Computed values

With hybrid DFT (HSE06), we obtain for Mg3Al2Si3O12 (space group Ia-3d) a calculated E_gap of 7.06 eV. As measured, it has a band gap of 8.7 eV (pyrope, 300 K, normal-incidence specular reflectance).

Calculations on orthorhombic Fe2MnB(110) surface (space group No. 62) with DFT (PBEsol) yield a surface energy γ of 3.17 J/m2.

Calculations on CuFeSc2O5 (space group P-6m2) with r2SCAN+U, without spin-orbit coupling, over all directions yield an electron effective mass m* of 2.82 m0.

With r2SCAN+rVV10, we obtain for triclinic WAu2SiTe5 (space group No. 1) a mass per unit volume of 8.58 g/cm^3, an E_compound − E_competing phases of 147 meV atom⁻¹, a cohesion energy of 3.68 eV atom⁻¹ and an electronic density of states at the Fermi level N(EF) of 0.33 per eV per atom.

With r2SCAN+rVV10, we obtain for Cu3Ga2Sb3 (space group P21/c) a mass per unit volume of 6.81 g/cm^3, an E_compound − E_competing phases of 59 meV atom⁻¹, a cohesion energy of 3.41 eV atom⁻¹ and an electronic density of states at the Fermi level N(EF) of 0.25 per eV per atom.

Calculations on monoclinic NbCa3O5 (space group No. 14) with DFT (r2SCAN) yield a mass per unit volume of 4.13 g/cm^3, an E_compound − E_competing phases of 61 meV atom⁻¹ and a cohesion energy of 6.10 eV atom⁻¹.

Calculations on tetragonal ordered CdTe0.5Se0.5 (space group No. 122) with G0W0@r2SCAN (with r2SCAN's spin-orbit coupling added) yield a calculated direct QP gap (G₀W₀+SOC) of 1.48 eV and a calculated ΔEg (direct minus fundamental, SOC-corrected G0W0) of 0.00 eV.

Calculations on orthorhombic barium monoferrite (space group No. 36) with hybrid DFT (HSE06) yield a largest site-resolved magnetic moment of 3.70 μB, a magnetisation μ0M of 0.00 T and a ferromagnetic stabilization energy relative to the lowest competing magnetic order of -307 meV per magnetic atom. When it is measured, the ordered moment is 3.74 μB (gamma, stuffed tridymite, orthorhombic Cmc2_1, for Fe, 300 K, neutron powder diffraction).